tetragonal VFe2Sn (No. 139) / PBE / enthalpy of formation -0.04 eV per atom
C15 ZrCo2 (Fd-3m) / RPBE (remark: doubtful: it includes the strain energy of another functional's geometry) / enthalpy of formation -0.26 eV per atom [expt.: formation enthalpy = -107 kJ/mol (298 K, direct synthesis calorimetry)]
AgGaHf2O6 (P4/mmm) / MACE-MPA-0 (machine-learned potential) / enthalpy of formation -2.21 eV per atom
rhombohedral LiAlNCl (No. 160) / PBE+D3(BJ) / enthalpy of formation -1.33 eV per atom
rhombohedral SnAs2P2I2 (No. 160) / PBE+D3(BJ) / enthalpy of formation 0.06 eV per atom
orthorhombic RuMnO4 (No. 65) / PBEsol (remark: doubtful) / enthalpy of formation -1.45 eV per atom
tetragonal PdCoB2 (No. 119) / r2SCAN (remark: doubtful: it includes the strain energy of another functional's geometry) / enthalpy of formation -0.10 eV per atom
trigonal Pb3C2Ge (No. 156) / r2SCAN (remark: doubtful: it includes the strain energy of another functional's geometry) / enthalpy of formation 1.14 eV per atom